Simulation summary

- columbite-type Nb2MgO6(0 1 0) slab: band alignment (HSE06, as a correction to r2SCAN+rVV10) (remark: about 0.7 eV more on a face of like energy) margin for making hydrogen at pH 7 by HSE06 0.68 eV, limiting margin for splitting neutral water by HSE06 at the most stable face 0.68 eV
- Mn5Ir [Cmmm], (100) surface: r2SCAN surface energy 1.96 J/m2
- BiAlO3 [Pcca]: G0W0 with spin-orbit coupling theoretical band gap 3.85 eV
- Mo3Ta5 [Im-3m]: r2SCAN spin polarisation of the current, negative for the minority spin 0.00 %, lowest plasma frequency of any direction 7.32 eV, highest plasma frequency of any direction 7.32 eV, resistivity times mean free path 5.9 10⁻¹⁶ Ω m², resistivity times mean free path, along the best axis 5.9 10⁻¹⁶ Ω m², resistivity times mean free path, along the worst axis 5.9 10⁻¹⁶ Ω m²
- Sn8Fe7MgCu16Se32 [I-42m]: r2SCAN net magnetic moment 0.00 μB/atom
- La4SiO2 [Cmcm]: r2SCAN shear modulus 42 GPa, Young's modulus 107 GPa
- Ge3Sb2O9 [P63/m]: r2SCAN+rVV10 density 4.88 g/cm³, energy above competing phases 54 meV/atom, cohesive energy 4.79 eV/atom
- BaZrB2O6 [R-3c]: r2SCAN density 4.37 g/cm³, energy above competing phases -29 meV/atom, cohesive energy 6.87 eV/atom
- Ag2HgGeSe4 [I-42m], (001) surface: r2SCAN surface energy 0.22 J/m2
- MgSr2TeO6 [C2/m]: HSE06 static dielectric constant 15.1
- defect chalcopyrite Al2ZnTe4, against: ZnTe: G0W0 from r2SCAN theoretical band gap by G0W0 2.94 eV
- BiMg2O2(PO4) [Cmcm]: r2SCAN volume 12.3 Å³/atom; vs expt.: BiMg2O2(PO4) (Pnma): volume 12.25 Å³/atom (diffraction)